Calculated properties

CuAu2In4 (R-3m)
functional: TM
energy of formation: -0.10 eV per atom

MoTlOCl4 (C2)
functional: PBEsol+DMFT
largest lasting moment of a d shell in the paramagnet: 0.897 μB
largest instantaneous moment of a d shell: 1.717 μB

Ag4Br3Cl (Amm2)
functional: PBEsol
density: 4.993 g/cm³
mean distance to the nearest neighbour: 2.594 Å
lattice constant a: 4.373 Å
lattice constant b: 10.53 Å
lattice constant c: 10.21 Å
mean distance from Cl to its 4 nearest neighbours: 2.570 Å

Nb6SbAl (Pm-3)
functional: WC
remark: doubtful: it includes the strain energy of another functional's geometry
energy of formation: -0.22 eV per atom

AgAuSn2 (P4/mmm)
functional: r2SCAN
remark: doubtful
mean Fermi velocity: 8.979 10⁵ m/s

SrMg2PtIn (I4mm)
functional: vdW-DF3-opt2
density of states within about 0.2 eV of the Fermi level: 0.538 states/eV per atom

TiRu (P4/mmm)
functional: r2SCAN
volume: 14.4 Å³ per atom
experimental value: TiRu (Pm-3m): volume = 14.42 Å³/atom (diffraction)

Na4IrO4 (C2/m)
functional: HSE06
volume: 14.4 Å³ per atom